DFT results

GGA-PBEsol gives TaNbCN (P-6m2, no. 187) (+2% (0001) biaxial strain, out-of-plane dimension fixed) a DOS near EF (about ±0.2 eV) of 0.520 states/eV per atom, a strain energy of 19.56 meV/atom and a mean in-plane stress σ∥ (positive = tensile) of 14.15 GPa.
GGA-PBE predicts that Ca2ZrHfO6 (P4/mmm, no. 123) has a volume per atom of 14.0 Å^3/atom.
PET-OMat-S (machine-learned potential) predicts that BaGa2As2 (P21/c) has a volume per atom of 26.9 Å^3/atom. In the lab, it shows a volume of 25.62 Å³/atom (200 K, diffraction).
DFT-LDA predicts that Ge3C (R3m, no. 160) (at p = 12 GPa) has an electronic density of states at the Fermi level N(EF) of 0.181 states/eV per atom and an average electron speed at the Fermi level of 6.374 10⁵ m/s.
DFT-LDA predicts that Zr5C3Si2 (R-3m, no. 166) has a formation energy from the elements of -0.88 eV/atom.
HSEsol gives ZrSi2C3 (P3m1, no. 156) a computed energy band gap of 0.62 eV.
GGA-PBEsol predicts that Sr2ZrSnO6 (I4/m) (-2.4% biaxial strain in the (100) plane, other dimensions held) has a mean nearest-neighbour distance of 2.127 Å, a shortest Sn nearest-neighbour distance of 2.005 Å and a longest center-to-vertex distance in the Sn coordination polyhedron of 2.043 Å.
TPSS predicts that PbAs (P-6m2, no. 187) has a volume per atom of 25.3 Å^3/atom.
GGA-PBE gives Mg2GeSiO6 (R3, no. 146) a length of lattice vector a of 4.902 Å, a unit-cell edge length c of 13.79 Å, a mass density of 4.258 g/cm3 and a mean nearest-neighbour distance of 1.867 Å.
DFT-LDA predicts that Pb4SSe2Te (R3m) (+1% biaxial strain in the (0001) plane) has a computed direct gap Eg,dir of 0.442 eV.
GW (G0W0@PBE) predicts that rhombohedral BaTiO3 ((0001) in-plane biaxial strain of -1.5%) has a computed energy band gap of 3.74 eV. Measurements on unstrained BaTiO3 (perovskite, P4mm) find a band gap of 3.3 eV (approximate).
HSE03 predicts that a sheet of HfTiSe2Te2 has a computed energy band gap of 0.00 eV.
GGA-PBEsol predicts that Sc2NiSe4 (Fd-3m, no. 227) (remark: not the ground state) has a net magnetic moment μ of 0.21 μ_B/atom.
PBEsol+U gives Ba3HfTi2O9 (P4/mmm, no. 123) (remark: doubtful) a harmonic average of the effective mass of holes over crystal directions of 1.162 m0.
GGA-PBE gives open-framework Si (Si24) (uniaxially strained by -2.4% along [010]) an electron effective mass m* of 0.32 m0. Measurements on unstrained Si (phase not stated) find an electron mass of 0.19 m_e (lowest value of the anisotropic mass).
GGA-PBE gives CeYCo4Si4 (C2/m, no. 12) ((001) in-plane biaxial strain of +2%) (remark: doubtful) a DOS near EF (about ±0.2 eV) of 0.766 states/eV per atom.